{"formula": "Co2 K3 O7 P1", "sg": "P1", "xc": "PBE", "formation energy [eV per atom]": -1.66}
{"formula": "rock salt strontium monoxide", "sg": "Fm-3m", "xc": "PBE", "formation energy [eV per atom]": -2.72, "observed": "formation enthalpy -592 kJ/mol (298 K, Kubaschewski thermochemical tables)"}
{"formula": "B1 Be2 Li1 Mg2", "sg": "R-3m", "xc": "r²SCAN", "formation energy [eV per atom]": -0.01}
{"formula": "MgAgAs-type ErPtSb", "xc": "r2SCAN+rVV10", "formation energy [eV per atom]": -1.36}
{"formula": "palladium difluoride (PdF₂)", "sg": "P2₁/c", "xc": "r²SCAN", "formation energy [eV per atom]": -1.40, "observed": "PdF2 (P42/mnm): formation enthalpy -495 kJ/mol (at 298 K, by solution calorimetry)"}
{"formula": "MnFe2O2F4", "sg": "Pnnm", "xc": "r2SCAN+U", "formation energy [eV per atom]": -2.39}
{"formula": "In3 Ir1", "sg": "P4₂/mnm", "xc": "r²SCAN", "formation energy [eV per atom]": -0.27}
{"formula": "sulfuryl difluoride (SO₂F₂)", "sg": "P4₁2₁2", "xc": "r2SCAN+D4", "formation energy [eV per atom]": -1.66}
{"formula": "HfFe2P2", "sg": "Pnma", "xc": "r²SCAN", "formation energy [eV per atom]": -0.75}
{"formula": "full-Heusler Fe₂NbGa", "sg": "Fm-3m", "case": "treated as non-magnetic", "xc": "r²SCAN", "formation energy [eV per atom]": -0.10}
{"formula": "Al1 Ge1 Re1", "sg": "I4mm", "xc": "r²SCAN", "formation energy [eV per atom]": -0.26}
{"formula": "Ga3 Sc5", "sg": "P6₃/mcm", "xc": "PBE", "formation energy [eV per atom]": -0.52, "observed": "formation enthalpy -475.2 kJ/mol (powder, 298 K, direct synthesis calorimetry)"}